DFT results

Q: What does HSE06 hybrid DFT give for Cr₂Ru intermetallic [Fd3̄m, no. 227]?
A: The computed electronic band gap is 0.00 eV.

Q: What does DFT (PBEsol) give for Pb₄CdS₃Se₂ [I4/mmm, no. 139]?
A: The mean atomic volume is 25.9 A^3/atom.

Q: What does SCAN give for Ta2Nb2VN5 [P-6m2]?
A: The DOS near E_F (about ±0.2 eV) is 0.068 states/eV per atom.

Q: What does DFT (PBEsol) give for MoNb₃C₂N₂ [P3m1, no. 156]?
A: The E_f is -0.81 eV per atom.

Q: What does DFT (PBEsol) give for CdSr₂SeO₆ [Fm3̄m, no. 225]?
A: The softest optical mode frequency at q = 0 (negative if unstable) is -171.9 cm-1.

Task: estimate the HSEsol result for Pb5S2SeTe2 [I4mm] (+2.4% biaxial strain in the (110) plane, other dimensions held).
Answer: computed minimum direct band gap 0.986 eV

Task: estimate the DFT (PBEsol) result for Y3Co3Ge [Cmcm].
Answer: DOS near E_F (about ±0.4 eV) 1.095 states/eV per atom, modulus of rigidity (Hill average) 31.45 GPa, E_VRH 85.65 GPa, Poisson's ratio ν_H in the Hill approximation 0.362, longitudinal acoustic velocity (polycrystalline average) 4.602 km/s and aggregate shear-wave velocity V_S 2.143 km/s

Task: estimate the DFT (PBEsol) result for La₂PtAu intermetallic [Pmc2₁, no. 26].
Answer: mean atomic volume 25.3 A^3/atom

Q: What does HSE06 hybrid DFT give for PbSn₂S₃ (lead tin sulfide) [P3̄m1, no. 164]?
A: The E_f is -0.40 eV per atom.

Q: What does PBEsol+SOC give for LuCu₆O₈ (lutetium copper oxide) [Fm3̄m, no. 225]?
A: The computed electronic band gap is 0.00 eV.

Task: estimate the EAM (force field) result for W2Co3Ag3 [Amm2].
Answer: mean atomic volume 14.8 A^3/atom

Q: What does r2SCAN+D3(BJ) give for ZrSe2 [R-3m] (on the lattice of TiSe2)?
A: The mean nearest-neighbour distance is 2.635 Å and the average distance from the Zr site to its 6 nearest neighbors is 2.635 Å.

Task: estimate the SCAN result for Ta₂MoO₈ (tantalum molybdenum oxide) [Cmm2, no. 35] (+6.75% [010]/[001] shear strain).
Answer: τ 3.697 GPa

Q: What does HSE06 hybrid DFT give for ScAg5As [P4/mmm] (-1% biaxial strain in the (001) plane)?
A: The DOS near E_F (about ±0.2 eV) is 0.370 states/eV per atom, the strain energy is 1.091 meV/atom and the half-trace of the in-plane stress tensor (compression negative) is -0.841 GPa.

Task: estimate the HSE06 hybrid DFT result for Mg4SnSiO8 [P3m1] (+2% uniaxial strain along [1-100]).
Answer: computed minimum direct band gap 4.767 eV

Q: What does evGW0@r2SCAN give for AgCN [R3m, no. 160]?
A: The computed electronic band gap is 6.12 eV.

Q: What does PBEsol+DMFT give for TiNbC (titanium niobium carbide) [P3̄m1, no. 164] (ordered P3̄m1 structure with 25% unlike-atom pairs)?
A: The max. long-lived d moment (PM state) is 0.109 μ_B, the maximum instantaneous local moment of a d shell is 1.696 μ_B and the quasiparticle mass renormalisation is 1.103.

Task: estimate the mTASK result for C₆H₄ClNO [P2₁, no. 4] (biaxially strained by +2% in the (100) plane) (remark: doubtful).
Answer: orientationally averaged effective hole mass (harmonic average) 4.568 m_e

Task: estimate the vdW-DF result for ScInTa₂O₈ (scandium indium tantalum oxide) [P2, no. 3] (remark: doubtful).
Answer: orientationally averaged effective hole mass (harmonic average) 2.836 m_e

Q: What does DFT-LDA give for PNO₂F₆ [C2/m, no. 12] (remark: doubtful)?
A: The orientationally averaged effective hole mass (harmonic average) is 5.705 m_e.

Q: What does LDA (VWN) give for CrAu2 [I4/mmm] (+2.4% uniaxial strain along [001])?
A: The DOS near E_F (about ±0.4 eV) is 0.730 states/eV per atom and the maximum local spin moment is 3.281 μ_B.

Task: estimate the HSE06 hybrid DFT result for rutile NiO₂.
Answer: maximum local spin moment 0.010 μ_B

Q: What does HSE12 give for In₄GaN₅ (indium gallium nitride) [I4̄, no. 82]?
A: The computed electronic band gap is 1.26 eV.
Experimentally, Ga0.2In0.8N (alloy, P63mc) has a band gap of 0.98 eV (film, 10 K, photoluminescence).

Q: What does HSE06 hybrid DFT give for VAu₂ intermetallic [Cmcm, no. 63] (biaxially strained by +1.2% in the (010) plane) (remark: doubtful: the result may have an error that comes from the set-up or the analysis)?
A: The maximum local spin moment is 2.523 μ_B.

Q: What does DFT (PBEsol) give for Cd3Zn3S2Te4 [P3m1] (remark: without LO-TO splitting)?
A: The ω_max(Γ) is 307 cm-1.

Q: What does DFT (PBEsol) give for Ta₄WCr₃N₄ (tantalum tungsten chromium nitride) [Amm2, no. 38]?
A: The softest optical mode frequency at q = 0 (negative if unstable) is 107.7 cm-1.

Task: estimate the SCAN+rVV10 result for Nb3VSe8 [P-6m2] (remark: doubtful: a missing or small moment may come from starting with too little spin, or none).
Answer: DOS near E_F (about ±0.4 eV) 0.598 states/eV per atom and spin polarization near E_F 4.60 %

Q: What does vdW-DF give for 3R-CuLaO₂?
A: The average electron effective mass is 0.82 m_e.

Q: What does DFT-LDA give for La₂Ni₃MnSi₄ (lanthanum nickel manganese silicide) [P4̄m2, no. 115] (remark: doubtful: it includes the strain energy of another functional's geometry)?
A: The E_f is -0.71 eV per atom.

Q: What does MACE-MPA-0 (machine-learned potential) give for LiCa5Cd5Sn [Imm2]?
A: The modulus of rigidity (Hill average) is 16.31 GPa, the E_VRH is 40.71 GPa, the Poisson's ratio ν_H in the Hill approximation is 0.248, the longitudinal acoustic velocity (polycrystalline average) is 3.284 km/s, the aggregate shear-wave velocity V_S is 1.901 km/s and the Debye temperature from elastic wave velocities is 208.8 K.

Q: What does MACE-MPA-0 (machine-learned potential) give for Ba₂UCdO₆ (barium uranium cadmium oxide) [Fm3̄m, no. 225]?
A: The E_f is -2.85 eV per atom.

Task: estimate the r2SCAN meta-GGA result for ZrTiMoO6 [Cm] (on the lattice of HfZrMoO6).
Answer: magnetic moment per atom 0.22 Bohr magnetons per atom